Computed values

Within r2SCAN, Tl2SeO4 in Pnma is found to have a rate of change of the top mode's frequency with pressure of 1.4 cm-1/GPa, a Grüneisen parameter γ_i of the highest-wavenumber mode of 0.04 and a bulk modulus of elasticity of 23 GPa.
Within r2SCAN, cubic LiGaSi in F-43m is found to have a rate of change of the top mode's frequency with pressure of 7.2 cm-1/GPa, a Grüneisen parameter γ_i of the highest-wavenumber mode of 1.44, a minimum Grüneisen coefficient of vibrational modes with wavenumbers of at least 50 cm-1 of 1.26 and a bulk modulus of elasticity of 66 GPa.
Within r2SCAN+rVV10, cubic Ag3TaS4 in P-43m is found to have a rate of change of the top mode's frequency with pressure of -3.2 cm-1/GPa, a Grüneisen parameter γ_i of the highest-wavenumber mode of -0.21, a minimum Grüneisen coefficient of vibrational modes with wavenumbers of at least 50 cm-1 of -0.21 and a bulk modulus of elasticity of 26 GPa.
tetragonal CaCo2P2 in I4/mmm was studied in r2SCAN, where its rate of change of the top mode's frequency with pressure equals 3.9 cm-1/GPa, its Grüneisen parameter γ_i of the highest-wavenumber mode equals 0.99, its minimum Grüneisen coefficient of vibrational modes with wavenumbers of at least 50 cm-1 equals 0.99 and its bulk modulus of elasticity equals 95 GPa.
monoclinic NiVO4 in C2/m was studied in r2SCAN+U, where its rate of change of the top mode's frequency with pressure equals 0.6 cm-1/GPa, its Grüneisen parameter γ_i of the highest-wavenumber mode equals 0.08 and its bulk modulus of elasticity equals 117 GPa.
Within r2SCAN+U, cubic Cs2CoF6 in Fm-3m (remark: In frozen waves, with the same functional and other k-points, the mode nearest to the one at 244 cm⁻¹ lies at 230, so that frequency is doubtful) is found to have a rate of change of the top mode's frequency with pressure of 3.5 cm-1/GPa, a Grüneisen parameter γ_i of the highest-wavenumber mode of 0.11, a minimum Grüneisen coefficient of vibrational modes with wavenumbers of at least 50 cm-1 of 0.1 and a bulk modulus of elasticity of 19 GPa.
Within r2SCAN, monoclinic ScGa3N4 in Cm is found to have a rate of change of the top mode's frequency with pressure of 4.2 cm-1/GPa, a Grüneisen parameter γ_i of the highest-wavenumber mode of 1.07, a minimum Grüneisen coefficient of vibrational modes with wavenumbers of at least 50 cm-1 of -0.4 and a bulk modulus of elasticity of 178 GPa.
Within r2SCAN, K3Sm(PO4)2 in P21/m is found to have a rate of change of the top mode's frequency with pressure of 5.9 cm-1/GPa, a Grüneisen parameter γ_i of the highest-wavenumber mode of 0.31, a minimum Grüneisen coefficient of vibrational modes with wavenumbers of at least 50 cm-1 of 0.1 and a bulk modulus of elasticity of 58 GPa.
Nb3Ni3C in Fd-3m was studied in r2SCAN, where its rate of change of the top mode's frequency with pressure equals 2.9 cm-1/GPa, its Grüneisen parameter γ_i of the highest-wavenumber mode equals 0.94 and its bulk modulus of elasticity equals 219 GPa.
monoclinic Cu2Ti3O8 in C2/m was studied in r2SCAN, where its rate of change of the top mode's frequency with pressure equals 3.7 cm-1/GPa, its Grüneisen parameter γ_i of the highest-wavenumber mode equals 0.69, its minimum Grüneisen coefficient of vibrational modes with wavenumbers of at least 50 cm-1 equals -0.22 and its bulk modulus of elasticity equals 130 GPa.
VMoO5 in P4/n was studied in r2SCAN+U+rVV10, where its rate of change of the top mode's frequency with pressure equals -2.9 cm-1/GPa, its Grüneisen parameter γ_i of the highest-wavenumber mode equals -0.10, its minimum Grüneisen coefficient of vibrational modes with wavenumbers of at least 50 cm-1 equals -0.59 and its bulk modulus of elasticity equals 33 GPa.
alpha″-Fe8N was studied in r2SCAN, where its rate of change of the top mode's frequency with pressure equals 5.1 cm-1/GPa, its Grüneisen parameter γ_i of the highest-wavenumber mode equals 1.41, its minimum Grüneisen coefficient of vibrational modes with wavenumbers of at least 50 cm-1 equals 0.4 and its bulk modulus of elasticity equals 195 GPa.
Within r2SCAN+rVV10, tetragonal AgIn3As2S2 in P-4m2 is found to have a rate of change of the top mode's frequency with pressure of 5.9 cm-1/GPa, a Grüneisen parameter γ_i of the highest-wavenumber mode of 1.23, a minimum Grüneisen coefficient of vibrational modes with wavenumbers of at least 50 cm-1 of -1.4 and a bulk modulus of elasticity of 61 GPa.
Within r2SCAN, TbCo2B2 in I4/mmm is found to have a rate of change of the top mode's frequency with pressure of 3.6 cm-1/GPa, a Grüneisen parameter γ_i of the highest-wavenumber mode of 0.90, a minimum Grüneisen coefficient of vibrational modes with wavenumbers of at least 50 cm-1 of -0.13 and a bulk modulus of elasticity of 151 GPa.
Within r2SCAN, orthorhombic Sc3Ni2Si3 in Cmcm is found to have a rate of change of the top mode's frequency with pressure of 4.2 cm-1/GPa, a Grüneisen parameter γ_i of the highest-wavenumber mode of 1.39, a minimum Grüneisen coefficient of vibrational modes with wavenumbers of at least 50 cm-1 of 0.7 and a bulk modulus of elasticity of 129 GPa.
Within r2SCAN, cubic Ca4MgAu in F-43m is found to have a rate of change of the top mode's frequency with pressure of 11.4 cm-1/GPa, a Grüneisen parameter γ_i of the highest-wavenumber mode of 1.57, a minimum Grüneisen coefficient of vibrational modes with wavenumbers of at least 50 cm-1 of 0.3 and a bulk modulus of elasticity of 29 GPa.
Within r2SCAN+rVV10, tetragonal BeSnSb2 in I-42d is found to have a rate of change of the top mode's frequency with pressure of 15.7 cm-1/GPa, a Grüneisen parameter γ_i of the highest-wavenumber mode of 1.71, a minimum Grüneisen coefficient of vibrational modes with wavenumbers of at least 50 cm-1 of -1.4 and a bulk modulus of elasticity of 54 GPa.
cubic AgCr2Te4 in Fd-3m was studied in r2SCAN+rVV10, where its rate of change of the top mode's frequency with pressure equals 6.9 cm-1/GPa, its Grüneisen parameter γ_i of the highest-wavenumber mode equals 1.68, its minimum Grüneisen coefficient of vibrational modes with wavenumbers of at least 50 cm-1 equals -0.1 and its bulk modulus of elasticity equals 59 GPa.
tetragonal LaZnSbO in P4/nmm was studied in r2SCAN, where its rate of change of the top mode's frequency with pressure equals 3.6 cm-1/GPa, its Grüneisen parameter γ_i of the highest-wavenumber mode equals 0.59, its minimum Grüneisen coefficient of vibrational modes with wavenumbers of at least 50 cm-1 equals 0.59 and its bulk modulus of elasticity equals 64 GPa.
alpha-MnBi was studied in r2SCAN, where its rate of change of the top mode's frequency with pressure equals 7.2 cm-1/GPa, its Grüneisen parameter γ_i of the highest-wavenumber mode equals 1.68, its minimum Grüneisen coefficient of vibrational modes with wavenumbers of at least 50 cm-1 equals 1.6 and its bulk modulus of elasticity equals 48 GPa.
Within r2SCAN, cubic V3Co20B6 in Fm-3m is found to have a rate of change of the top mode's frequency with pressure of 4.3 cm-1/GPa, a Grüneisen parameter γ_i of the highest-wavenumber mode of 1.73, a minimum Grüneisen coefficient of vibrational modes with wavenumbers of at least 50 cm-1 of 0.9 and a bulk modulus of elasticity of 238 GPa.
Within r2SCAN, cubic TaO in Pm-3m is found to have a rate of change of the top mode's frequency with pressure of 4.8 cm-1/GPa, a Grüneisen parameter γ_i of the highest-wavenumber mode of 2.63, a minimum Grüneisen coefficient of vibrational modes with wavenumbers of at least 50 cm-1 of -0.54 and a bulk modulus of elasticity of 281 GPa.
In the lab, Cd2SiO4 (Fddd) shows a bulk modulus of 119.2 GPa (single crystal, 298 K, single-crystal X-ray diffraction in a diamond-anvil cell to 9.51 GPa). orthorhombic Cd2SiO4 in Fddd was studied in r2SCAN, where its rate of change of the top mode's frequency with pressure equals 5.7 cm-1/GPa, its Grüneisen parameter γ_i of the highest-wavenumber mode equals 0.75, its minimum Grüneisen coefficient of vibrational modes with wavenumbers of at least 50 cm-1 equals -0.7 and its bulk modulus of elasticity equals 123 GPa.
monoclinic CoNbO4 in C2/m was studied in r2SCAN+U, where its rate of change of the top mode's frequency with pressure equals 5.8 cm-1/GPa, its Grüneisen parameter γ_i of the highest-wavenumber mode equals 1.19, its minimum Grüneisen coefficient of vibrational modes with wavenumbers of at least 50 cm-1 equals -1.4 and its bulk modulus of elasticity equals 193 GPa.
Within r2SCAN, orthorhombic Er2ZnS4 in Pnma is found to have a rate of change of the top mode's frequency with pressure of 6.8 cm-1/GPa, a Grüneisen parameter γ_i of the highest-wavenumber mode of 1.35, a minimum Grüneisen coefficient of vibrational modes with wavenumbers of at least 50 cm-1 of -1.2 and a bulk modulus of elasticity of 74 GPa.
When GaTe (C2/m) is measured, the bulk modulus is 30 GPa (lattice constants under pressure). monoclinic GaTe in C2/m was studied in r2SCAN+rVV10, where its rate of change of the top mode's frequency with pressure equals 4.5 cm-1/GPa, its Grüneisen parameter γ_i of the highest-wavenumber mode equals 0.31, its minimum Grüneisen coefficient of vibrational modes with wavenumbers of at least 50 cm-1 equals -0.3 and its bulk modulus of elasticity equals 20 GPa.
Within r2SCAN, monoclinic La2ZnPtO6 in P21/c is found to have a rate of change of the top mode's frequency with pressure of 6.5 cm-1/GPa, a Grüneisen parameter γ_i of the highest-wavenumber mode of 1.67, a minimum Grüneisen coefficient of vibrational modes with wavenumbers of at least 50 cm-1 of -0.95 and a bulk modulus of elasticity of 164 GPa.
Within r2SCAN, hexagonal CaAgP in P-62m is found to have a rate of change of the top mode's frequency with pressure of 6.1 cm-1/GPa, a Grüneisen parameter γ_i of the highest-wavenumber mode of 1.67, a minimum Grüneisen coefficient of vibrational modes with wavenumbers of at least 50 cm-1 of 1.04 and a bulk modulus of elasticity of 73 GPa.
tetragonal Sr3Cu2Fe2O5S2 in I4/mmm was studied in r2SCAN, where its rate of change of the top mode's frequency with pressure equals 6.1 cm-1/GPa, its Grüneisen parameter γ_i of the highest-wavenumber mode equals 0.85, its minimum Grüneisen coefficient of vibrational modes with wavenumbers of at least 50 cm-1 equals 0.51 and its bulk modulus of elasticity equals 102 GPa.
orthorhombic YRh3Si2 in Imma was studied in r2SCAN, where its rate of change of the top mode's frequency with pressure equals 4.0 cm-1/GPa, its Grüneisen parameter γ_i of the highest-wavenumber mode equals 1.69, its minimum Grüneisen coefficient of vibrational modes with wavenumbers of at least 50 cm-1 equals 0.3 and its bulk modulus of elasticity equals 186 GPa.
Within r2SCAN, tetragonal Nb5Ge3 is found to have a rate of change of the top mode's frequency with pressure of 2.9 cm-1/GPa, a Grüneisen parameter γ_i of the highest-wavenumber mode of 1.68, a minimum Grüneisen coefficient of vibrational modes with wavenumbers of at least 50 cm-1 of 1.2 and a bulk modulus of elasticity of 188 GPa.
foordite (SnNb2O6) was studied in r2SCAN, where its rate of change of the top mode's frequency with pressure equals 3.6 cm-1/GPa, its Grüneisen parameter γ_i of the highest-wavenumber mode equals 0.43, its minimum Grüneisen coefficient of vibrational modes with wavenumbers of at least 50 cm-1 equals -0.97 and its bulk modulus of elasticity equals 107 GPa.